First-principles data

## rhombohedral Ba₂LaTaO₆ in No. 148, +0.8% [11̄00] uniaxial strain
HSE06 results
remark: without LO-TO splitting
ω_max(Γ): 792 1/cm

## trigonal MgZn₃S₄ in No. 156
LDA results
remark: without LO-TO splitting
ω_max(Γ): 398 1/cm

## Bi4Te4SeS in P2/m
vdW-DF2 results
remark: without LO-TO splitting
ω_max(Γ): 157 1/cm

## 1T-TiS2 in P-3m1, +1% uniaxial strain along [11-20]
GFN1-xTB (tight binding) results
remark: doubtful: it relaxed to a cell whose proportions differ from the given one's by over 8%; without LO-TO splitting
ω_max(Γ): 311 1/cm

## cubic TiTaMnNi in No. 216, -0.5% equibiaxial strain in (001)
PET-MAD-S 1.6 (machine-learned potential) results
remark: without LO-TO splitting
ω_max(Γ): 256 1/cm

## cubic LiNbOsGe in No. 216
N12 results
remark: without LO-TO splitting
ω_max(Γ): 444 1/cm

## CaMgAg in I4mm
PET-OMat-S (machine-learned potential) results
remark: without LO-TO splitting
ω_max(Γ): 227 1/cm

## rhombohedral CdZn₄Te₅ in No. 160
Stillinger-Weber (force field) results
remark: without LO-TO splitting
ω_max(Γ): 275 1/cm

## rhombohedral Zr₃V₃N₄ in No. 155
PBEsol results
remark: without LO-TO splitting
ω_max(Γ): 682 1/cm

## tetragonal Ru₂Ni₃Ag in No. 123
HSE12s results
remark: without LO-TO splitting
ω_max(Γ): 260 1/cm

## rhombohedral V₂GaC in No. 160
PBEsol results
remark: without LO-TO splitting
ω_max(Γ): 722 1/cm

## rhombohedral Ba₄SiGe in No. 166
PBEsol results
remark: without LO-TO splitting
ω_max(Γ): 185 1/cm

## rhombohedral YTiN₂ in No. 166, lattice parameters set to YHfN₂ values
HSE06 results
remark: without LO-TO splitting
ω_max(Γ): 521 1/cm

## orthorhombic Ta₂NbV₃Mn₆ in No. 65, +1% equibiaxial strain in (010)
PET-OMat-S (machine-learned potential) results
remark: without LO-TO splitting
ω_max(Γ): 325 1/cm

## monoclinic BaPd₂Sn₂ in No. 12, +2.4% axial strain along [100] at fixed cross-section
PBEsol results
remark: without LO-TO splitting
ω_max(Γ): 183 1/cm

## cubic indium nitride, -3% equibiaxial strain in (110)
r2SCAN results
remark: without LO-TO splitting
ω_max(Γ): 487 1/cm
lab value: InN (F-43m): highest zone-centre phonon 457 cm⁻¹ (film, Raman scattering)

## orthorhombic HfV₂O in No. 65
MACE-MPA-0 (machine-learned potential) results
remark: without LO-TO splitting
ω_max(Γ): 400 1/cm

## rhombohedral Pt₂NiCuAl₂ in No. 160, [11̄00], [112̄0] shear strain component = +2.25%
PBEsol results
remark: without LO-TO splitting
ω_max(Γ): 328 1/cm

## ScSbNi2O6 in R3, -1.5% biaxial strain in the (11-20) plane, other dimensions held
SevenNet-l3i5 (machine-learned potential) results
remark: not the ground state; without LO-TO splitting
ω_max(Γ): 688 1/cm
lab value: unstrained ScSbNi2O6 (R3): highest zone-centre phonon 723 cm⁻¹ (polycrystal, unpolarised Raman)

## monoclinic mercurous nitrite in No. 14
PET-MAD-S 1.6+D3(BJ) (machine-learned potential) results
remark: without LO-TO splitting
ω_max(Γ): 1408 1/cm

## hcp Al in P63/mmc
SevenNet-0 (machine-learned potential) results
remark: without LO-TO splitting
ω_max(Γ): 230 1/cm

## trigonal Pb₂Be₄S₃Se₃ in No. 156
r2SCAN results
remark: without LO-TO splitting
ω_max(Γ): 519 1/cm

## monoclinic Ba₄S₃O in No. 12
PBEsol results
remark: without LO-TO splitting
ω_max(Γ): 279 1/cm

## trigonal MgPd₃Ag₂ in No. 164
PET-OMat-S (machine-learned potential) results
remark: without LO-TO splitting
ω_max(Γ): 238 1/cm